{"formula": "V₂NiAg₂O₇", "sg": "C2/c, monoclinic", "xc": "r2SCAN+U", "shear modulus μ [GPa]": 19, "Young's modulus (Y) [GPa]": 51}
{"formula": "Li₂Ge₂S₅", "sg": "Pmm2, orthorhombic", "xc": "r2SCAN+D4", "shear modulus μ [GPa]": 18, "Young's modulus (Y) [GPa]": 47}
{"formula": "Al₂GaSb₃", "sg": "I4̄m2, tetragonal", "xc": "r2SCAN+rVV10", "heat of formation [eV/atom]": -0.22}
{"formula": "GaGe₈As", "sg": "Imm2, orthorhombic", "case": "temperature: 300", "xc": "r²SCAN", "lattice thermal conductivity along the most conductive direction at room temperature (BTE, r2SCAN) [W/m-K]": 43.36, "direction-averaged phonon thermal conductivity of the isotopically pure crystal at room temperature from the Boltzmann transport equation with r2SCAN [W/m-K]": 43.07, "relative weight of four-phonon processes in the scattering of heat-conducting phonons at room temperature (r2SCAN Boltzmann transport) [%]": 7.7, "phonon mean free path at 50% cumulative lattice thermal conductivity at room temperature (BTE, r2SCAN) [nm]": 304.7, "lattice thermal conductivity along the a axis at room temperature from the Boltzmann transport equation with r2SCAN [W/m-K]": 43.36, "κ_lat,b (300 K, BTE, r2SCAN) [W/m-K]": 35.30}
{"formula": "V₂Ga₂PtTe₇", "sg": "R3m, rhombohedral", "xc": "r2SCAN+D4", "incompressibility [GPa]": 33}
{"formula": "Ti₃B₂N₂", "sg": "R3̄m, rhombohedral", "xc": "r²SCAN", "incompressibility [GPa]": 278}
{"formula": "3R-copper(I) gallium oxide", "case": "temperature: 600, bands: hse06, doping: 21", "xc": "Boltzmann transport at a constant relaxation time (r2SCAN's bands fitted to HSE06's, with spin-orbit coupling)", "doping-optimized n-type power factor at 600 K for a 10 fs scattering time [μW/(cm K²)]": 8.1, "(S²σ)_max for electron doping along the highest-PF axis (CRTA, τ = 10 fs, T = 600 K) [μW/(cm K²)]": 10.3, "n-type PF_best/PF_worst at 600 K and the optimal doping for the best axis": 1.5, "thermopower at 600 K for hole doping of 10²¹ cm⁻³ within the constant scattering time approximation [uV/K]": 244, "hole conductivity effective mass at p = 10²¹ cm⁻³ and 600 K [m₀]": 1.92, "Fermi surface complexity factor at a hole concentration of 10²¹ cm⁻³ and 600 K": 6.9}
{"formula": "BiTeI", "sg": "F-43m", "experiment": "BiTeI (P3m1): formation enthalpy = -82.58 kJ/mol, or -0.2853 eV/atom (298 K, EMF data of Aliev and Babanly 2008)", "xc": "r2SCAN+rVV10", "heat of formation [eV/atom]": -0.39}
{"formula": "PZT 75/25", "sg": "Pm, monoclinic", "xc": "HSEsol", "heat of formation [eV/atom]": -2.56}
{"formula": "Ca4ZrN3", "sg": "P21/m", "xc": "r²SCAN", "heat of formation [eV/atom]": -1.17}
{"formula": "ScTi2N3", "sg": "P-3m1", "case": "spin-orbit: if heavy", "xc": "r²SCAN", "r2SCAN electron-phonon resistivity at room temperature in the lowest-resistivity direction, including any SOC correction [μΩ cm]": 24.11, "resistivity along the most resistive direction divided by that along the least resistive (r²SCAN, any spin-orbit correction included)": 1.55, "ρph(77 K) from Ziman's formula (r2SCAN, with any SOC correction) [μΩ cm]": 2.06, "relative increase in electron-phonon resistivity with temperature at room temperature in r²SCAN (spin-orbit correction included, if any) [% per K]": 0.448, "Drude scattering time τ at room temperature [fs]": 6.8, "r2SCAN plasma frequency [eV]": 5.12}
{"formula": "Al₆Mg₅O₁₄", "sg": "P1̄, triclinic", "xc": "DD-RSH-CAM", "calculated DD-RSH-CAM Eg(min. direct) − Eg(fundamental) [eV]": 0.05}
{"formula": "TiNbRu2", "sg": "Fm-3m", "case": "(111) surface", "xc": "r²SCAN", "γ_surf [J m-2]": 2.50}
{"formula": "GaZn₂Ag₂YTe₂O₁₂", "sg": "I4₁/acd, tetragonal", "xc": "HSE06", "calculated bandgap energy [eV]": 2.18}
{"formula": "In2AsP", "sg": "P-4m2", "case": "wavelength: 850, thickness: 1500, diameter: 30, bias: 3, gap: HSE06, bands: hse06", "xc": "a photodiode's simulation (drift-diffusion, with HSE06's gap and carriers and r2SCAN+rVV10's spectrum)", "photodiode cut-off frequency [GHz]": 35.33, "QE (λ = 850 nm) [%]": 100, "bandwidth-efficiency product [GHz]": 35.21, "saturation current density J_sat [A/cm²]": 4375.4}
{"formula": "CdCu₂O₄", "sg": "I4₁/a, tetragonal", "xc": "r2SCAN+U", "net magnetization [μB per atom]": 0.00}
{"formula": "Ga₂HgSe₂", "sg": "R3̄m, rhombohedral", "xc": "r2SCAN+rVV10", "net magnetization [μB per atom]": 0.00}
{"formula": "Ga₁₂ZnK₄P₁₀", "sg": "I4̄3m, cubic", "case": "temperature: 600, bands: hse06, carriers: electrons, doping: 19", "xc": "r2SCAN's bands fitted to HSE06's (with spin-orbit coupling)", "HSE06 band gap of the underlying bands, including spin–orbit coupling [eV]": 1.53}
{"formula": "Pb₂Li₂Te₃", "sg": "R3̄m, rhombohedral", "xc": "r2SCAN+rVV10", "mass per unit volume [g/cm³]": 6.52, "E_coh [eV/atom]": 3.19}
{"formula": "Al₂GaTlAs₄", "sg": "I4̄, tetragonal", "xc": "r2SCAN+rVV10", "volume per atom [A^3/atom]": 24.2}
{"formula": "Al₄SbAs₃", "sg": "Pmn2₁, orthorhombic", "case": "(010) face", "xc": "r2SCAN+rVV10", "E_vac − E_VBM [eV]": 5.32}
{"formula": "ThFeC", "sg": "P42/mmc", "xc": "r²SCAN", "mass per unit volume [g/cm³]": 9.56, "E_coh [eV/atom]": 6.34, "DOS at EF [per eV per atom]": 0.413}
{"formula": "Ti₄Mn₅O₁₈", "sg": "P1̄, triclinic", "xc": "r²SCAN", "shear modulus μ [GPa]": 74, "Young's modulus (Y) [GPa]": 195}
{"formula": "Al₄GaN₅", "sg": "P3m1, trigonal", "xc": "HISS", "band gap calculated with HISS [eV]": 4.16, "calculated excess of the smallest direct bandgap over the fundamental bandgap at the HISS level [eV]": 0.12}